- galena (PbS) in Fm-3m, at 1 GPa: AM05 conduction-band effective mass 0.14 m_e; vs experimental value: PbS (halite, Fm-3m) at ambient pressure: electron mass = 0.16 m_e
- VReSe4, sheet: DFT (PBEsol) conduction band minimum below the vacuum level 4.1 eV
- SrBaLi2H6 in P4/mmm: DFT (PBEsol) lattice parameter a 3.856 Å, c-axis lattice parameter 7.731 Å, mass density 3.537 g/cc, ⟨d_NN⟩ 2.067 Å
- NiPtFe2 in Cmmm: DFT-LDA (remark: doubtful: it includes the strain energy of another functional's geometry) E_f 0.0 eV/atom
- Pt2SnSb2Te6 in R3m, -3% equibiaxial strain in (0001): rev-vdW-DF2 mean atomic volume 27 Å^3/atom
- IrMn3 in P63/mmc, +1.6% equibiaxial strain in (11-20): DFT (PBEsol) mean atomic volume 12 Å^3/atom
- pyrite palladium diselenide: DFT (PBEsol) mean atomic volume 19 Å^3/atom; vs experimental value: PdSe2 (Pbca): volume = 21.20 Å³/atom (diffraction)
- 2H-tungsten diselenide: rev-vdW-DF2 conduction-band effective mass 0.48 m_e
- SnPI in Cm: DFT (r2SCAN) conduction-band effective mass 0.21 m_e
- NiSn in Pm-3m: DFT (PBEsol) mass density 9.374 g/cc, ⟨d_NN⟩ 2.733 Å, lattice parameter a 3.156 Å, Sn-site bond length averaged over the 8 nearest neighbours 2.733 Å
- ordered W0.5Mo0.5N in Imm2, uniaxially strained by -1% along [010]: DFT (PBEsol) lattice parameter a 2.840 Å, length of lattice vector b 11.27 Å, c-axis lattice parameter 4.921 Å, mass density 12.98 g/cc, ⟨d_NN⟩ 2.157 Å, shortest N–neighbor distance in the first coordination shell 2.153 Å
- CrPSe4, ultrathin sheet, in-plane strain: +3%, biaxial: DFT-LDA conduction band minimum below the vacuum level 5.3 eV
- Pb3Ge2Sn in P3m1: DFT (PBE) E_f 0.2 eV/atom
- Cr2WB3 in Amm2: DFT (PBEsol) mean atomic volume 9 Å^3/atom
- IrMnSr3O6 in R-3c: DFT (r2SCAN) magnetization M 0.4 Bohr magnetons per atom
- Co3TaCu2 in Cm: DFT-LDA (remark: doubtful: it includes the strain energy of another functional's geometry) E_f 0.1 eV/atom